Calculated properties

HSE gives AgAlO2 (space group Pna21) a calculated direct band gap of 2.642 eV.
Measurements on unstrained HfO2 (phase not stated) find a smallest direct gap of 5.9 eV. WC gives HfO2 (space group P42/nmc) (-1.5% biaxial strain in the (110) plane) a calculated direct band gap of 4.606 eV.
GGA-PBEsol gives ordered Mg0.5Cd0.5O (space group No. 160) (P = 2 GPa) a calculated direct band gap of 0.705 eV.
SOGGA11-X predicts that InGa2As3 (space group C2221) has a calculated direct band gap of 2.347 eV.
HISS predicts that AsSb3Se4Te2 (space group Pm) has a calculated direct band gap of 0.771 eV.
PBE0+SOC gives PbHgS2 (space group No. 115) (P = 1 GPa) a calculated direct band gap of 2.186 eV.
evGW@r2SCAN gives cesium tellurium bromide (space group No. 139) a calculated direct band gap of 4.308 eV.
SCAN+rVV10 predicts that CdGe2Cl6 (space group No. 12) has a calculated direct band gap of 3.413 eV.
WC gives RhLiS2 (space group No. 164) a calculated direct band gap of 0.983 eV.
SCAN predicts that Ta2LiNaS4 (space group No. 164) (-1.5% equibiaxial strain in (0001)) has a calculated direct band gap of 1.751 eV.
HSE predicts that diamond-cubic germanium has a calculated direct band gap of 0.892 eV.
HSE predicts that ordered Hf0.5Zr0.5O2 (space group No. 115) has a calculated direct band gap of 5.816 eV.
PBEsol+D3(BJ) gives ordered Ga0.25Al0.75Sb (space group No. 38) a calculated direct band gap of 0.554 eV.
BEEF-vdW predicts that CuLaS2 (space group No. 156) has a calculated direct band gap of 1.862 eV.
SG4 gives SnSr4Te5 (space group No. 139) (uniaxial strain ∥ [001]: +1.5%) a calculated direct band gap of 0.777 eV.
HSE gives Mg2BaSb2 (space group No. 70) a calculated direct band gap of 0.981 eV.
GW (G0W0 from PBEsol) gives CuK4TlO2S (space group No. 123) a calculated direct band gap of 2.331 eV.
r²SCAN gives magnesium cyanamide (space group No. 194) (uniaxial strain ∥ [1-100]: -1.2%) a calculated direct band gap of 4.487 eV.
When unstrained InP (F-43m) is measured, the band gap is 1.35 eV (300 K). r2SCAN+D3(BJ)-ATM predicts that zinc-blende indium phosphide (uniaxial strain ∥ [110]: +1.6%) has a calculated direct band gap of 0.995 eV.
r2SCAN+rVV10 gives PbSi4O9 (space group C2) a calculated direct band gap of 3.915 eV.
revM06 predicts that YLi2RbCl6 (space group No. 148) (P = 6 GPa) has a calculated direct band gap of 8.791 eV.
HSE predicts that Mg3Zn2O5 (space group R-3m) (+1.6% biaxial strain in the (0001) plane) has a calculated direct band gap of 4.564 eV.
GW (G0W0 from r2SCAN) gives KNaBa2Br6 (space group R3) (-0.75% biaxial strain in the (0001) plane) a calculated direct band gap of 7.187 eV.
Experimentally, unstrained GaN (P63mc) has a band gap of 3.45 eV (298 K, direct). DD-r2SCANH gives wurtzite gallium nitride (space group No. 186) ([0001], [1-100] shear strain component = +3%) a calculated direct band gap of 3.468 eV.
HSE predicts that SnHgCuAgTe4 (space group No. 82) (P = 6 GPa) has a calculated direct band gap of 0.522 eV.
HSE predicts that Ga6PAs3Sb2 (space group P3m1) has a calculated direct band gap of 0.156 eV.
As measured, Zn2MgO3 (alloy, P63mc) has a band gap of 3.99 eV (film, optical transmission). GGA-PBEsol gives Zn2MgO3 (space group No. 139) (+1.5% equibiaxial strain in (001)) a calculated direct band gap of 2.616 eV.
HSE predicts that AlGa5P4As2 (space group No. 156) (uniaxial strain ∥ [11-20]: +1%) has a calculated direct band gap of 1.599 eV, an E_strained − E_unstrained of 0.827 meV atom⁻¹ and an applied uniaxial stress (σ > 0 for tension) of 1.217 GPa.
r2SCANh gives Hf2PbSrO6 (space group No. 44) (uniaxial strain ∥ [001]: -1%) a calculated direct band gap of 4.871 eV.
In the lab, unstrained Si (Fd-3m) shows a smallest direct gap of 3.37 eV (0 K, at Gamma point). HSE12 predicts that hexagonal diamond silicon (space group No. 194) (+1% strain along [0001], no Poisson relaxation) has a calculated direct band gap of 2.111 eV, an E_strained − E_unstrained of 1.401 meV atom⁻¹ and an applied uniaxial stress (σ > 0 for tension) of 2.289 GPa.
r2SCANh+SOC gives NaGeP (space group No. 160) a calculated direct band gap of 2.334 eV.
DFT-LDA gives Al3GaIn4Sb8 (space group No. 119) (remark: doubtful: the gap is so narrow that the bands may be crossed or inverted) a calculated direct band gap of 0.025 eV.